At the r2SCAN level, WNa<sub>4</sub>Se<sub>4</sub>S (space group P-1) shows a volume of 28.7 Å³ per atom.

According to r2SCAN, RuTi<sub>4</sub>Ge (space group I422) has a volume of 16.2 Å³ per atom.

At the r2SCAN level, Pd<sub>2</sub>CuF<sub>6</sub> (space group P2<sub>1</sub>/c) shows a volume of 13.1 Å³ per atom.

At the r2SCANh level, MgSO<sub>3</sub>·5H<sub>2</sub>O (space group P1) shows a volume of 8.3 Å³ per atom.

At the r2SCAN+rVV10 level, Y<sub>2</sub>MoO<sub>7</sub> (space group P2/c) shows a volume of 12.6 Å³ per atom.

At the r2SCAN level, Ni<sub>16</sub>Co<sub>5</sub>Zr<sub>3</sub> (space group P-43m) shows a volume of 12.1 Å³ per atom.

At the r2SCAN+rVV10 level, Ho<sub>2</sub>SrTe<sub>4</sub> (space group P2/m) shows a volume of 35.9 Å³ per atom.

At the r2SCAN level, AlMn<sub>6</sub>Ge (space group P4/mmm) shows a volume of 13.1 Å³ per atom.

According to r2SCAN, ordered Ta<sub>0.5</sub>Nb<sub>0.5</sub>SiN<sub>3</sub> (space group Pm) has a volume of 11.7 Å³ per atom.

At the r2SCAN level, GaGeRuO<sub>6</sub> (space group P4<sub>2</sub>nm) shows a volume of 10.0 Å³ per atom.

Measurements on Fe3Ge (P63/mmc) find a volume of 12.21 Å³/atom (diffraction). At the PBEsol level, L12 Fe<sub>3</sub>Ge shows a volume of 11.5 Å³ per atom.

At the r2SCAN+rVV10 level, Al<sub>2</sub>O<sub>5</sub>C (space group C2/c) shows a volume of 10.1 Å³ per atom.

According to r2SCAN, Cu2Mo2O5 (space group R-3m) has a volume of 11.4 Å³ per atom.

According to r2SCAN, Nb<sub>3</sub>SrNaTe<sub>3</sub>O<sub>18</sub> (space group P-3m1) has a volume of 13.5 Å³ per atom.

At the r2SCAN+rVV10 level, Sn<sub>3</sub>Te<sub>2</sub>S<sub>10</sub> (space group C2/m) shows a volume of 23.9 Å³ per atom.

At the r2SCAN+U level, Sr2NiO3 (space group Immm) shows a volume of 14.1 Å³ per atom.